First-principles data

When V2Rh5Pt5 (space group C2/m) is calculated with r2SCAN meta-GGA, the states at the Fermi level per eV per atom of its element (V 3d) is 0.94, the states at the Fermi level per eV per atom of its element (Rh 4d) is 1.03 and the states at the Fermi level per eV per atom of its element (Pt 5d) is 0.56.
We ran r2SCAN meta-GGA on tetragonal FrRb₂Ga₉ (space group I4̄m2, tetragonal) and found that its nearest neighbours (Ga–Ga) is 2.45 Å, its nearest neighbours (Fr–Ga) is 3.69 Å and its nearest neighbours (Rb–Rb) is 3.69 Å.
When trigonal V₂W₄Mo₃ (space group P3̄m1, trigonal) is calculated with r2SCAN meta-GGA, the plasma frequency is 6.47 eV, the rms Fermi velocity is 7.53 ×10⁵ m/s, the resistivity times mean free path is 9.48 ×10⁻¹⁶ Ω m², the lowest plasma frequency is 6.22 eV, the highest plasma frequency is 6.60 eV and the resistivity times mean free path along best axis is 9.27 ×10⁻¹⁶ Ω m².
When Ni2FePaO6 (space group R3) is calculated with r2SCAN+U, the net moment is 0.50 μB/atom.
We ran r2SCAN meta-GGA on ScZrGe2 (space group Amm2) and found that its mean Bader basin volume (Sc) is 11.6 Å³, its mean Bader basin volume (Zr) is 16.0 Å³ and its mean Bader basin volume (Ge) is 24.0 Å³.
We ran HSE06 hybrid DFT on monoclinic C₁₃H₉N₅O₅Zn (space group C2/c, monoclinic) and found that its calculated least direct gap is 4.24 eV and its calculated band gap with spin-orbit coupling is 4.16 eV.
When orthorhombic Sc₃RuPt₂Ge₃ (space group Amm2, orthorhombic) is calculated with r2SCAN meta-GGA, the elastic constant (C11) is 227 GPa, the elastic constant (C12) is 120 GPa, the elastic constant (C13) is 110 GPa, the elastic constant (C22) is 256 GPa, the elastic constant (C23) is 105 GPa and the elastic constant (C33) is 264 GPa.
We ran r2SCAN meta-GGA on cubic Rb₂KLuI₆ (space group Fm3̄m, cubic) and found that its r2SCAN gap without the coupling is 3.95 eV.
We ran r2SCAN meta-GGA on monoclinic La₂CuTiO₆ (space group P2₁/c, monoclinic) and found that its mean electron mass is 2.10 m_e.
We ran r2SCAN meta-GGA on monoclinic RhCu₁₁ (space group C2/m, monoclinic) and found that its elastic constant (C44) is 83.7 GPa, its elastic constant (C55) is 60.1 GPa, its elastic constant (C66) is 44.7 GPa, its elastic constant (C15) is 21.7 GPa, its elastic constant (C25) is 21.5 GPa and its elastic constant (C35) is -40.6 GPa.
When tetragonal V₅GaSn₂ (space group I4/mcm, tetragonal) is calculated with r2SCAN meta-GGA, the nearest neighbours (Ga–Ga) is 2.48 Å, the nearest neighbours (V–V) is 2.48 Å, the nearest neighbours (V–Ga) is 2.68 Å and the nearest neighbours (V–Sn) is 2.70 Å.
We ran r2SCAN meta-GGA on CaYB12 (space group P4/mmm) and found that its interband ε2 (0.5 eV) is 8.5, its interband ε2 (0.75 eV) is 7.6, its interband ε2 (1 eV) is 8.4, its interband ε2 (1.25 eV) is 2.8, its interband ε2 (1.5 eV) is 1.4 and its interband ε2 (2 eV) is 0.73.
We ran HSE06 hybrid DFT on tetragonal NaFeI₄ (space group I4̄, tetragonal) and found that its sizes of the largest moments within atomic spheres (Fe) is 3.89 μB and its sizes of the largest moments within atomic spheres (I) is 0.12 μB.
When tetragonal RbKEu₂Bi₂ (space group P4mm, tetragonal) is calculated with r2SCAN+rVV10, the distance to the next valence band of its spin is 0.00 eV and the distance to the valence top of the other spin is 0.91 eV.
We ran r2SCAN meta-GGA on monoclinic Hf₂IrGa (space group P2₁/m, monoclinic) and found that its reflectance (450 nm) is 46 %, its reflectance (550 nm) is 51 %, its reflectance (633 nm) is 50 % and its reflectance (650 nm) is 50 %.
We ran r2SCAN meta-GGA on cubic Fr₂LiIr(CN)₆ (space group Fm3̄m, cubic) and found that its mean electron mass is 0.51 m_e.
When rhombohedral AgSbS₃ (space group R3̄, rhombohedral) is calculated with r2SCAN+rVV10, the elastic constant (C15) is -3.2 GPa.
When La5Zn2Sn (space group I4/mcm) is calculated with r2SCAN meta-GGA, the volume is 31.0 Å³/atom. In the lab, it shows a volume of 31.06 Å³/atom (293 K, diffraction).
We ran r2SCAN meta-GGA on tetragonal Ba₅Si₃F (space group I4/mcm, tetragonal) and found that its absorption of a small sphere in water (400 to 700 nm) is 21 μm²/μm³ and its absorption of a small sphere in water (700 to 1350 nm) is 3.2 μm²/μm³.
When tetragonal Ti₂VPt (space group P4₂/mmc, tetragonal) is calculated with r2SCAN meta-GGA, the absorption of a small sphere in water (400 to 700 nm) is 15 μm²/μm³ and the absorption of a small sphere in water (700 to 1350 nm) is 2.9 μm²/μm³.
We ran r2SCAN meta-GGA on monoclinic La₃Pt₄Al₂ (space group C2/m, monoclinic) and found that its interband ε2 (0.5 eV) is 72, its interband ε2 (0.75 eV) is 53, its interband ε2 (1 eV) is 37, its interband ε2 (1.25 eV) is 24, its interband ε2 (1.5 eV) is 21 and its interband ε2 (2 eV) is 14.
When orthorhombic OsGa₂ (space group Fddd, orthorhombic) is calculated with r2SCAN meta-GGA, the field gradient Vzz (Ga) is -7.95 ×10²¹ V/m², the field gradient's asymmetry (Ga) is 0.00, the quadrupole coupling size (Ga) is 32.9 MHz and the highest NQR line (Ga) is 16.4 MHz.
We ran r2SCAN meta-GGA on SrRhPdSn2 (space group P4/nmm) and found that its energy of formation is -0.71 eV/atom.
We ran r2SCAN meta-GGA on orthorhombic Ni₂IrB (space group Cmcm, orthorhombic) and found that its quadrupole coupling size (B) is 0.517 MHz and its highest NQR line (B) is 0.277 MHz.